First-principles data

CoNiB2 (P4/mmm) was studied in DFT (PBE), where its free-carrier plasma energy in the c direction equals 5.446 eV, its orientation-averaged ρλ product equals 7.508 10⁻¹⁶ Ω m², its in-plane ρ_0 × λ (⊥ c) equals 6.744 10⁻¹⁶ Ω m² and its ρλ figure of merit for c-axis transport equals 9.708 10⁻¹⁶ Ω m².

SnPbAu4P4 (Amm2) (at 4 GPa) was studied in PET-MAD-S 1.6 (machine-learned potential), where its V/N equals 20 Å^3/atom.

wurtzite BP (P63mc) was studied in r2SCAN meta-GGA, where its calculated minimum vertical band gap equals 2.905 eV. In the lab, BP (F-43m) shows a smallest direct gap of 4.25 eV (film, photo- and electroreflectance).

TaTiSi2 (P-6m2) was studied in DFT (PBEsol), where its V/N equals 15 Å^3/atom.